First-principles data

r2SCAN+rVV10 run on Al₆As₅Sb [P3m1], neutral As self-interstitial, 36 atoms per supercell finished: calculated maximum bandgap in the neighbourhood of the Fermi energy = 0.437 eV, calculated occupied-unoccupied gap = 0.000 eV
PBE0 run on ScGa₂AlN₄ [P4̄2m] finished: calculated maximum bandgap in the neighbourhood of the Fermi energy = 4.605 eV, calculated occupied-unoccupied gap = 4.605 eV
r2SCAN+rVV10 run on BiSb₅Se₃Te₆ [P1], substitutional Zn on the Sb site (site 5 of 5), 1 out of 10 finished: calculated maximum bandgap in the neighbourhood of the Fermi energy = 0.487 eV, calculated occupied-unoccupied gap = 0.000 eV
PBE0 run on AlBN₂ [Pmc2₁], substitutional Cd on the Al site, 1 out of 8 finished: calculated maximum bandgap in the neighbourhood of the Fermi energy = 4.096 eV, calculated occupied-unoccupied gap = 1.222 eV, total magnetic moment per cell = 1 Bohr magnetons, largest on-site spin moment = 0.224 Bohr magnetons
HSE06@PBE run on Al₃AsSb₂ [Imm2] finished: calculated maximum bandgap in the neighbourhood of the Fermi energy = 1.562 eV, calculated occupied-unoccupied gap = 1.562 eV
r2SCAN meta-GGA run on Mg₂GeSiO₆ [R3], substitutional Al on the Si site, 1 out of 4 (remark: doubtful: the cells may be in different spin or electronic states, so their differences needn't come from the stated change) finished: calculated maximum bandgap in the neighbourhood of the Fermi energy = 5.597 eV
r2SCAN0+D4 run on magnesium silicon nitride [P3m1] finished: calculated maximum bandgap in the neighbourhood of the Fermi energy = 3.934 eV, calculated occupied-unoccupied gap = 3.934 eV [expt.: MgSiN2 (wurtzite-type superstructure, orthorhombic, Pna21): band gap = 5.6 eV (powder, X-ray absorption and emission spectroscopy)]
optB88-vdW run on CaCd₂C₃N₆ [C2/m] finished: calculated maximum bandgap in the neighbourhood of the Fermi energy = 2.600 eV, calculated occupied-unoccupied gap = 2.600 eV